Simulation summary

## MgZnSi2As4 (space group I-4)
TM results
hole mass (harmonic mean over directions): 0.217 m_e

## As₃PS₆ (space group P2₁, No. 4)
rVV10 results
calculated band gap: 1.80 eV

## Y₆WO₁₂ (space group R3̄, No. 148)
HISS results
volume: 13.3 Å³/atom
measured: volume 13.45 Å³/atom (diffraction)

## Rb₂LiYI₆ (space group Fm3̄m, No. 225)
WC results
remark: without LO-TO splitting
highest zone-center phonon: 248 cm-1